Computed values

HSE06 run on Al2SiTe [Pna21] finished: calculated least direct gap = 1.62 eV
HSE06 run on CdZn2S3 [Imm2, no. 44] finished: calculated least direct gap = 2.73 eV, density = 4.34 g/cm³, energy above competing phases = 11 meV/atom
r2SCAN run on NaBC4N4 [Fd-3m, no. 227] finished: shear modulus = 2 GPa, Young's modulus = 7 GPa
r2SCAN+rVV10 run on dehydroxylated pyrophyllite (Al2Si4O11) finished: volume = 12.8 Å³ per atom; vs measured: volume = 13.06 Å³/atom (diffraction)
HSE06 run on Rb2Te2 [Pbam, no. 55] finished: calculated least direct gap = 1.73 eV
r2SCAN, with independent particles run on Sc2CuSi3 [P6/mmm, no. 191] finished: film's extinction coefficient k at 193 nm = 2.61, film's refractive index n at 193 nm = 1.56
r2SCAN run on DyAl2 [Fd-3m] finished: phonon-limited resistivity at 300 K along the best direction in r2SCAN = 38.56 μΩ cm
r2SCAN+rVV10 run on Ag2CdSiTeS3 [Cm, no. 8] finished: density = 5.07 g/cm³, energy above competing phases = 79 meV/atom, cohesive energy = 3.47 eV/atom